First-principles data

MgS3Si (R-3)
functional: r²SCAN+D3(BJ)
volume: 17.5 Å³/atom

As2O3 (arsenic trioxide) (P31c), pressure: 10 GPa
functional: DFT (r2SCAN)
remark: doubtful: two programs disagree under PBEsol
mean distance to the nearest neighbour: 1.800 Å
shortest distance from O to its first shell of neighbours: 1.788 Å
longest distance from O to its first shell of neighbours: 1.864 Å

Sn2GeSi (R3m), +1.5% biaxial strain in the (0001) plane
functional: hybrid DFT (HSE06)
calculated band gap: 0.17 eV

MnTe (manganese telluride) (P42/mnm)
functional: MS-B86bl
remark: not the ground state
net magnetic moment: 2.50 μB/atom

CaCdHN (P63mc)
functional: DFT (r2SCAN)
static dielectric constant: 11.7

Br3Cl3GeRbSc (P1)
functional: DFT (LDA)
remark: doubtful: it relaxed to a cell whose proportions differ from the given one's by over 8%
mean electron effective mass: 5.85 m_e

O12PbSn7 (P1)
functional: DFT (PBEsol)
bulk modulus: 93 GPa

Ag2Se3Si (P21/c)
functional: DFT (r2SCAN)
remark: without LO-TO splitting
highest zone-center phonon frequency: 461 cm-1

VHf2S2Se4 (C2), on the lattice of SnHf2S2Se4
functional: DFT (LDA)
calculated band gap: 0.00 eV

Cd2MgSe2Te (Immm), on the lattice of Pb2MgSe2Te
functional: SevenNet-0 (machine-learned potential)
remark: without LO-TO splitting
highest zone-center phonon frequency: 112 cm-1

Co2RuV (P4/mmm)
functional: PET-OMat-S (machine-learned potential)
remark: without LO-TO splitting
highest zone-center phonon frequency: 241 cm-1

HfSiO4 (I41/amd), +1% biaxial strain in the (110) plane
functional: SevenNet-l3i5 (machine-learned potential)
remark: without LO-TO splitting
highest zone-center phonon frequency: 952 cm-1
observed: unstrained HfSiO4 (I41/amd): highest zone-centre phonon = 1022 cm⁻¹ (powder, Raman spectroscopy)

RaS2 (C2/c), biaxially strained by +1.6% in the (001) plane
functional: optB86b-vdW
calculated band gap: 1.83 eV

Ga2Al3P5 (C2)
functional: PET-OMAD-S (machine-learned potential)
volume: 20.3 Å³/atom

pyroxene-type BiGaO3, -1.2% uniaxial deformation along [001]
functional: PET-OMAD-S (machine-learned potential)
volume: 13.8 Å³/atom

Si11Sn3 (R3m)
functional: DFT (r2SCAN)
volume: 23.0 Å³/atom

4H-silicon carbide, +3% [0001]/[1-100] shear strain
functional: PET-OMat-S (machine-learned potential)
remark: without LO-TO splitting
highest zone-center phonon frequency: 902 cm-1
observed: unstrained SiC (3C (zinc blende), F-43m): highest zone-centre phonon = 797.5 cm⁻¹ (292 K, FTIR reflectance)

CdMg4S2Se3 (R3m)
functional: DFT (PBEsol)
remark: without LO-TO splitting
highest zone-center phonon frequency: 380 cm-1

CuOTeY (P4/nmm), lattice fixed to that of LaCuOTe
functional: DFT (r2SCAN)
mean distance to the nearest neighbour: 2.504 Å
mean distance from the Y site to its 4 nearest neighbours: 2.312 Å

InO7SbY2 (Ama2), lattice fixed to that of Y2InBiO7
functional: DFT (r2SCAN)
mean distance to the nearest neighbour: 2.078 Å
mean distance from the Sb site to its 6 nearest neighbours: 1.992 Å

Co4P4S3Se (R3), biaxially strained by +1.2% in the (10-10) plane
functional: DFT (PBEsol)
lowest optical phonon at the zone centre (negative if imaginary): 176.9 cm⁻¹
mean electronic relative permittivity: 21.52
long-wavelength refractive index (mean over directions): 4.639

Cd2OS (Cm)
functional: r²SCAN+D3(BJ)-ATM
calculated smallest direct gap: 0.602 eV

CsRbLi2Zn2O4 (C222), +1% uniaxial strain along [001]
functional: DFT (r2SCAN)
lattice constant a: 4.980 Å
lattice constant b: 11.72 Å
lattice constant c: 5.039 Å
density: 4.822 g/cm³
mean distance to the nearest neighbour: 2.234 Å
shortest distance from Cs to its first shell of neighbours: 3.204 Å

Ge5Si3 (R3m), +1.2% uniaxial deformation along [11-20]
functional: PET-OMAD-S (machine-learned potential)
remark: without LO-TO splitting
highest zone-center phonon frequency: 394 cm-1